Computed values

Calculations on cotunnite (PbCl2) (Pnma) (+2.25% shear strain between [010] and [100]) with evGW@r2SCAN yield a calculated electronic band gap of 5.77 eV. Measurements on PbCl2 (Pnma) find a band gap of 4.86 eV (probably a direct gap, at an unstated temperature, from optical spectra, on microcrystals embedded in NaCl). With PBEsol, we obtain for B5P2NSb2 (R3m) a near-Fermi-level density of states (DOS, window half-width ≈ 0.2 eV) of 0.116 states/eV per atom. Calculations on Ta2Cu3 (I4/mmm) with v2-sregTM yield a near-Fermi-level density of states (DOS, window half-width ≈ 0.2 eV) of 0.843 states/eV per atom. With PBEsol, we obtain for MnCu4Al5 (P4/mmm) a V/N of 12.7 Å^3/atom. Calculations on Ag2PuCl6 (C2/m) with r2SCAN (remark: doubtful; without LO-TO splitting) yield an ω_max(Γ) of 288 cm⁻¹. Calculations on CaY2Au2AgIn3 (Cm) with LDA yield a near-Fermi-level density of states (DOS, window half-width ≈ 0.4 eV) of 0.468 states/eV per atom. With PBEsol, we obtain for TaRh3 (I4/mmm) an elastic constant C33 of 448.0 GPa, an elastic constant C44 of 195.8 GPa, a νH of 0.271, a longitudinal acoustic velocity (polycrystalline average) of 5.912 km/s, an aggregate shear-wave velocity VS of 3.312 km/s and a Debye temperature derived from elastic moduli of 452.4 K. Calculations on Li2MgCoN2 (R3m) with PBEsol (remark: not the ground state) yield a mass density of 3.728 g/cm3, an average nearest-neighbour interatomic distance of 2.030 Å, a lattice parameter a of 3.380 Å, a unit-cell edge length c of 16.90 Å and a mean distance between the cobalt site and the 10 closest atoms of 2.235 Å. Calculations on MgCdY6In4 (P4/mmm) with MACE-MPA-0 (machine-learned potential) yield a lowest q = 0 optical phonon frequency ν_opt (minus sign if imaginary) of 36.91 cm⁻¹. With r2SCAN, we obtain for UIrAl (P-62m) a calculated electronic band gap of 0.00 eV. With B3PW91, we obtain for rhombohedral Bi2Se3 (R-3m) (+1% uniaxial strain along [11-20]) a calculated electronic band gap of 1.26 eV. When unstrained Bi2Se3 (tetradymite, R-3m) is measured, the band gap is 0.27 eV (298 K). Calculations on ilmenite LiNbO3 (+2.25% axial strain in the [1-100] direction) with r2SCAN (remark: doubtful) yield a mh* (harmonic average over directions) of 1.802 m_e. Calculations on RbInTe (Cmcm) with PET-OMat-S (machine-learned potential) yield a Voigt–Reuss–Hill shear modulus of 9.41 GPa, a Young's modulus E in the Hill approximation of 23.82 GPa, a νH of 0.266, a longitudinal acoustic velocity (polycrystalline average) of 2.586 km/s, an aggregate shear-wave velocity VS of 1.460 km/s and a Debye temperature derived from elastic moduli of 140.1 K. With PBEsol+DMFT, we obtain for FeNi9Zn2 (P4/mmm) a largest screened d-shell local moment in the paramagnetic phase of 2.369 Bohr magnetons and a largest instantaneous d-shell magnetic moment of 2.649 Bohr magnetons. Calculations on gray As (+3% axial strain in the [11-20] direction) with r2SCAN+rVV10 yield a V/N of 22.0 Å^3/atom. Experimentally, unstrained As (R-3m) has a volume of 21.53 Å³/atom (diffraction). Calculations on IrGe (P63/mmc) with PBEsol yield a V/N of 16.0 Å^3/atom. In experiments on IrGe (Pnma), the volume is 15.37 Å³/atom (diffraction).